Task: estimate the WC result for ZrTa$_5$C$_3$Ge$_3$ (space group P3m1).
Answer: density of electronic states g(E) within roughly 0.4 eV on either side of the Fermi level 0.605 states/eV per atom

Task: estimate the HISS result for UPt2In (space group I4/mmm) (+1% biaxial strain in the (001) plane).
Answer: density of electronic states g(E) within roughly 0.4 eV on either side of the Fermi level 0.448 states/eV per atom and largest atomic spin magnetic moment 1.929 μB

Q: What does WC give for W$_2$Cu$_5$Pt$_7$Ni$_2$ (space group I-42m)?
A: The density of electronic states g(E) within roughly 0.4 eV on either side of the Fermi level is 0.744 states/eV per atom.

Task: estimate the mTASK result for TaCo$_6$Ti$_5$ (space group Cmmm) (pressurized to 5 GPa).
Answer: density of electronic states g(E) within roughly 0.4 eV on either side of the Fermi level 0.544 states/eV per atom, spin polarisation near the Fermi level 65.04 % and largest atomic spin magnetic moment 1.465 μB

Task: estimate the MS-PBEl result for In$_4$NP$_2$Sb (space group P3m1) (P3m1 chemical order, 30% hetero-pairs).
Answer: density of electronic states g(E) within roughly 0.4 eV on either side of the Fermi level 0.114 states/eV per atom

Q: What does MVS give for manganese monogermanide (space group P6/mmm) (spins antiparallel between neighbouring (0001) planes)?
A: The density of electronic states g(E) within roughly 0.4 eV on either side of the Fermi level is 0.563 states/eV per atom and the largest atomic spin magnetic moment is 2.698 μB.
In the lab, MnGe (P213) shows an ordered moment of 1.81 μB (for Mn, in a model of a helix of constant moment, at 1.8 K, by neutron diffraction, on a powder).

Task: estimate the GGA-PBEsol result for Ti$_9$Al$_3$C$_2$N (space group P-3m1) (-2.4% equibiaxial strain in (10-10)).
Answer: density of electronic states g(E) within roughly 0.4 eV on either side of the Fermi level 0.722 states/eV per atom, total energy per atom referenced to zero strain 16.11 meV per atom and direction-averaged in-plane stress σ$_{ip}$ (positive for tension) -7.781 GPa

Task: estimate the LDA (VWN) result for Y$_8$Te$_3$ (space group R-3m) (pressurized to 8 GPa).
Answer: density of electronic states g(E) within roughly 0.4 eV on either side of the Fermi level 1.039 states/eV per atom

Q: What does GGA-PBEsol give for Mn$_2$Fe$_4$CoNi$_5$ (space group Pmm2) (under uniaxial strain of -1% in the [010] direction)?
A: The density of electronic states g(E) within roughly 0.4 eV on either side of the Fermi level is 1.144 states/eV per atom, the spin polarisation near the Fermi level is 10.41 %, the largest atomic spin magnetic moment is 2.535 μB, the total energy per atom referenced to zero strain is 0.764 meV per atom and the stress along the uniaxial loading direction (positive for tension) is -2.438 GPa.

Q: What does SCAN+rVV10 give for PbNb$_6$S$_{16}$ (space group Amm2)?
A: The density of electronic states g(E) within roughly 0.4 eV on either side of the Fermi level is 0.292 states/eV per atom.

Task: estimate the GGA-PBEsol result for La$_8$P$_4$Se$_2$S (space group C2/m) (under uniaxial strain of -2.4% in the [010] direction).
Answer: density of electronic states g(E) within roughly 0.4 eV on either side of the Fermi level 0.581 states/eV per atom, total energy per atom referenced to zero strain 8.731 meV per atom and stress along the uniaxial loading direction (positive for tension) -4.338 GPa

Task: estimate the HSE result for Pt9AuSn2 (space group P4/mmm) (+2% biaxial strain in the (001) plane).
Answer: density of electronic states g(E) within roughly 0.4 eV on either side of the Fermi level 0.638 states/eV per atom and direction-averaged in-plane stress σ$_{ip}$ (positive for tension) 2.429 GPa

Task: estimate the SCAN result for HfV$_8$Mo$_2$W (space group P3m1).
Answer: density of electronic states g(E) within roughly 0.4 eV on either side of the Fermi level 0.748 states/eV per atom

Task: estimate the r2SCAN+rVV10 result for ZrTi$_3$SSe$_7$ (space group Cm).
Answer: density of electronic states g(E) within roughly 0.4 eV on either side of the Fermi level 0.243 states/eV per atom

Task: estimate the HSE result for Hf4Ag3PdCu4 (space group Fmm2).
Answer: density of electronic states g(E) within roughly 0.4 eV on either side of the Fermi level 0.337 states/eV per atom

Q: What does GGA-PBEsol give for Mg$_6$Pd$_8$SbAs (space group P2/m) (+0.5% equibiaxial strain in (001))?
A: The density of electronic states g(E) within roughly 0.4 eV on either side of the Fermi level is 0.345 states/eV per atom, the total energy per atom referenced to zero strain is 0.533 meV per atom and the direction-averaged in-plane stress σ$_{ip}$ (positive for tension) is 1.086 GPa.